Rh5Pt (space group Cmmm) by DFT (LDA) -> volume 13.5 Å^3/atom
C₅H₇N₁₁O₆ (space group P-1, #2), at 2 GPa by PET-OMAD-S+D3(BJ) (machine-learned potential) -> volume 8.8 Å^3/atom; vs measured: C5H7N11O6 (P-1) at ambient pressure: volume 9.97 Å³/atom (150 K, diffraction)
Pt₂Si₃ (space group P6₃/mmc, #194), uniaxial [11-20] strain of +0.5% by DFT-PBEsol -> volume 15.8 Å^3/atom
ordered Hf₀.₅Zr₀.₅Co₂ (space group F-43m, #216) by SevenNet-l3i5 (machine-learned potential) -> volume 13.7 Å^3/atom
MgGeO₃ ilmenite, uniaxial [1-100] strain of -1.5% by DFT-HSE06 -> volume 9.6 Å^3/atom; vs measured: unstrained MgGeO3 (R-3): volume 9.67 Å³/atom (diffraction)
Pb₄ZnS₄Se (space group R3m, #160) by MACE-MPA-0 (machine-learned potential) -> volume 26.2 Å^3/atom
V₆Ga₂C (space group I4/mmm, #139), +0.75% biaxial strain parallel to (100) by DFT-PBEsol -> volume 12.6 Å^3/atom
ordered Ba₀.₅Sr₀.₅PtSi (space group P-6m2, #187) by PET-OMAD-S (machine-learned potential) -> volume 23.7 Å^3/atom
Mn₃Pb₃Se₅Te (space group P3m1, #156) by DFT-PBEsol -> volume 24.0 Å^3/atom
ordered TaSnS₃.₅Se₀.₅ (space group P3m1, #156), at 2 GPa by DFT (LDA) -> volume 19.4 Å^3/atom
In₃Ga₂NSb₄ (space group Imm2, #44) by PET-MAD-S 1.6 (machine-learned potential) -> volume 27.8 Å^3/atom
Ca3HfZrO7 (space group I4mm) by DFT-PBEsol -> volume 13.8 Å^3/atom
ordered Sr₀.₅Ca₀.₅Ni₂F₆ (space group C2/m, #12), +1% biaxial strain parallel to (001) by DFT-HSE06 -> volume 13.6 Å^3/atom
TaNO (space group C2/m, #12), +1.6% biaxial strain parallel to (100) by DFT-PBEsol -> volume 13.6 Å^3/atom; vs measured: unstrained TaNO (C2/m): volume 13.51 Å³/atom (diffraction)
Na2TlCl5 (space group I4mm) by DFT (LDA) -> volume 32.6 Å^3/atom
Sc₂IrNi₂Pt (space group C2/c, #15) by HISS -> volume 15.0 Å^3/atom
Zn₂HgSSe₂ (space group Cmc2₁, #36) by SevenNet-l3i5 (machine-learned potential) -> volume 24.7 Å^3/atom
Ti₅Pb₃ (space group P6₃/mcm, #193), uniaxial [0001] strain of +2.4% by DFT-PBEsol -> volume 19.8 Å^3/atom
Sn4SSe3 (space group C2/m), -0.8% uniaxial strain along [001] by SCAN -> volume 26.3 Å^3/atom
FeSi (space group P2₁/c, #14) by SOGGA -> volume 10.6 Å^3/atom
MgAgAs-type TiPtGe, uniaxial [110] strain of +0.75% by DFT-PBEsol -> volume 17.4 Å^3/atom
C₃H₁₂AlN (space group R3m, #160), at 1 GPa by r2SCAN+D3(BJ) -> volume 8.5 Å^3/atom
Pd2BiSbAs2 (space group P21) by DFT-PBEsol -> volume 20.7 Å^3/atom
HgPb3Se2Te2 (space group Cmmm), +2.4% biaxial strain in the (010) plane by DFT-r2SCAN -> volume 32.0 Å^3/atom